[MS-B86bl] ZrCoCuZn (space group F-43m): net magnetic moment = 0.42 μB/atom
[DFT (r2SCAN)] CdHg2Zn2Se5 (space group R3m) (remark: without LO-TO splitting): highest zone-center phonon frequency = 224 cm-1
[PBEsol+SOC] tetragonal Zn2NbTi (space group P4/mmm), +2% [100] uniaxial strain: density of states within about 0.2 eV of the Fermi level = 0.690 states/eV per atom, mean Fermi velocity = 3.713 10⁵ m/s
[rVV10] monoclinic MoSSe (space group Cm), +2.25% biaxial strain parallel to (100) (remark: without LO-TO splitting): highest zone-center phonon frequency = 400 cm-1; vs measured: MoSSe (P3m1): highest zone-centre phonon = 442 cm⁻¹ (film, 1 layer, 10 K, Raman)
[PET-MAD-S 1.6 (machine-learned potential)] rhombohedral TaCu3S3Te (space group R3m), +1.12% shear deformation between [0001] and [1-100]: energy relative to the unstrained cell = 0.255 meV/atom, shear stress = 0.343 GPa
[DFT (r2SCAN)] monoclinic Al2Ge2O7 (space group C2/m) (remark: doubtful): hole mass (harmonic mean over directions) = 1.770 m_e
[DFT (r2SCAN)] Sc3RuGa2Al3 (space group P-62m): phonon-limited resistivity at 300 K = 25.5 μΩ cm
[DD-r²SCANH] orthorhombic F (space group Cmce), under 1 GPa: theoretical smallest direct gap = 12.53 eV
[vdW-DF2] monoclinic MoCrLa2O8 (space group C2): largest spin moment on one atom = 1.513 μB
[DFT (r2SCAN)] tetragonal RhTa2 (space group I4/mcm): volume = 17.0 Å³/atom
[hybrid DFT (HSE06)] tetragonal Mn2As (space group P4/nmm), +1% [100] uniaxial strain: density of states within about 0.2 eV of the Fermi level = 0.196 states/eV per atom, spin polarisation near the Fermi level = -17.87 %, largest spin moment on one atom = 4.451 μB, energy relative to the unstrained cell = 0.625 meV/atom, uniaxial stress, positive in tension = 1.084 GPa; vs measured: unstrained Mn2As (tetragonal, P4/nmm): ordered moment = 3.5 μB (for Mn, 290 K, Mn II site)
[r²SCAN+D3(BJ)-ATM] hexagonal TiB2: volume = 8.4 Å³/atom; vs measured: volume = 8.59 Å³/atom (diffraction)
[PET-OMat-S (machine-learned potential)] hexagonal CuRbSe (space group P6_3/mmc): shear modulus (Hill average) = 19.54 GPa, Young's modulus (Hill average) = 49.08 GPa, elastic constant C11 = 84.17 GPa, elastic constant C12 = 32.01 GPa, elastic constant C13 = 12.78 GPa, elastic constant C33 = 42.57 GPa
[DFT-PBEsol] SrCaCd4O6 (space group C2): bulk modulus = 126 GPa
[DFT (LDA)] trigonal TiWHfN3 (space group P-3m1): theoretical band gap = 0.00 eV
[BEEF-vdW] tetragonal AlCsF4 (space group P4/mmm): volume = 16.2 Å³/atom; vs measured: AlCsF4 (P-62m): volume = 16.12 Å³/atom (diffraction)
[HISS] Mg3Rh2PtIn3 (space group P-62m): volume = 17.5 Å³/atom
[DFT-PBEsol] tetragonal CdK2SiTe4 (space group I-42m) (remark: without LO-TO splitting): highest zone-center phonon frequency = 335 cm-1
[HSE06+D3(BJ)] trigonal AlGaTeS (space group P3m1), -2.4% biaxial strain parallel to (0001), zero out-of-plane strain: theoretical smallest direct gap = 1.613 eV
[r²SCAN+rVV10] cubic Cu4IrTa (space group F-43m) (remark: doubtful: it includes the strain energy of another functional's geometry): formation energy = -0.17 eV/atom
[PET-MAD-S 1.6+D3(BJ) (machine-learned potential)] In4BAsP2Sb2 (space group Cm): longitudinal speed of sound in a polycrystal = 4.370 km/s, transverse speed of sound in a polycrystal = 2.393 km/s, elastic Debye temperature = 269.5 K
[vdW-DF3-opt1] rhombohedral Al2Co6Zr3Y (space group R3m): density of states within about 0.4 eV of the Fermi level = 1.041 states/eV per atom, energy of mixing from Zr2Co3Al and Y2Co3Al in the R-3m structure = 18.39 meV/atom
[AM05] trigonal PtBaTeO6 (space group P312): mean electron effective mass = 1.34 m_e
[DFT (r2SCAN)] cubic BAs (space group F-43m), +2% biaxial strain parallel to (110): energy relative to the unstrained cell = 12.01 meV/atom, mean in-plane stress, positive in tension = 6.848 GPa
[DD-r²SCANH] rhombohedral CrSbF6 (space group R-3): theoretical band gap = 5.91 eV
[PET-OMat-S (machine-learned potential)] Ca2BiBr (space group R-3m), +1% uniaxial strain along [0001]: lowest optical phonon at the zone centre (negative if imaginary) = 18.66 cm⁻¹
[DFT (r2SCAN)] cubic PtSTe (space group F-43m): formation energy = -0.43 eV/atom
[DFT (r2SCAN)] orthorhombic Cu2SiS2Te (space group Imm2), under 4 GPa: lattice constant a = 3.828 Å, lattice constant b = 11.06 Å, lattice constant c = 5.436 Å, density = 5.004 g/cm³, mean distance to the nearest neighbour = 2.229 Å, shortest distance from S to its first shell of neighbours = 2.110 Å
[DFT (LDA)] rhombohedral AlIn2ScN4 (space group R-3m): hole mass (harmonic mean over directions) = 0.575 m_e
[DFT-PBEsol] triclinic Ni2Sr4Ba2SO7 (space group P-1): net magnetic moment = 0.25 μB/atom
[DFT-PBEsol] hexagonal InPt5 (space group P-62m), -0.8% biaxial strain parallel to (0001) (remark: without LO-TO splitting): highest zone-center phonon frequency = 181 cm-1
[evGW@r²SCAN] tetragonal InTlSeCl6 (space group I-4), -2.4% [001] uniaxial strain: theoretical band gap = 4.07 eV